DFT results

| compound | space group | functional | atomic volume [Å3/atom] | observed |
|---|---|---|---|---|
| rutile chromium(IV) oxide | - | PET-OMat-S (machine-learned potential) | 10.0 | volume 9.50 Å³/atom (diffraction) |
| Nb2RuCo3 | R-3m | SevenNet-l3i5 (machine-learned potential) | 13.5 | - |
| trilithium vanadate | P2/c | DFT-r2SCAN | 8.4 | Li3VO4 (Pmn21): volume 10.65 Å³/atom (diffraction) |
| Ru2RhCo2Al5 | Pm | PET-OMat-S (machine-learned potential) | 12.8 | - |
| Hf3TiS4 | Fmm2 | PET-OMAD-S (machine-learned potential) | 16.1 | - |
| ZnHgSSe | Cc | MACE-MPA-0 (machine-learned potential) | 25.1 | - |
| Ta5MoC5 | P1 | PET-MAD-S 1.6 (machine-learned potential) | 11.8 | - |
| Ba3ScO | Pm-3m | MACE-MPA-0 (machine-learned potential) | 35.4 | - |
| RaSb2O6 | P-31m | DFT-HSE06 | 16.3 | - |
| InGaAs2 | Cmmm | BEEF-vdW | 28.5 | - |
| Sr2AlInBi4 | Pmma | DFT-r2SCAN | 30.6 | - |
| YAgSSe | P21 | DFT (LDA) | 21.6 | - |
| Li3AlGa2S6 | Cm | DFT (LDA) | 17.0 | - |
| Y3Ag2In | P4/mmm | DFT-r2SCAN | 24.8 | - |
| Cd6Se5Te | P31m | DFT-PBEsol | 28.9 | - |
| Pd5Cd | P4/mmm | MACE-MPA-0 (machine-learned potential) | 16.1 | - |
| Ca4SbTe2Br | Cccm | PET-MAD-S 1.6+D3(BJ) (machine-learned potential) | 31.1 | - |
| scandium sesquitelluride | Immm | DFT-PBEsol | 28.8 | Sc2Te3 (Fddd): volume 29.41 Å³/atom (298 K, diffraction) |
| Bi4TeSeS | P21/m | rev-vdW-DF2 | 31.3 | - |
| V4AuSiB2 | Amm2 | r2SCAN+D3(BJ) | 12.0 | - |
| HfNbN | P4/nmm | DFT-HSE06 | 14.0 | - |
| NaAlSe2 | I-42d | DFT (LDA) | 25.0 | NaAlSe2 (C2/c): volume 24.88 Å³/atom (diffraction) |
| MgPd5Zn2 | I4/mmm | DFT-PBEsol | 14.3 | - |
| Cu2CdSnSe2Te2 | Fmm2 | DFT-PBEsol | 26.7 | - |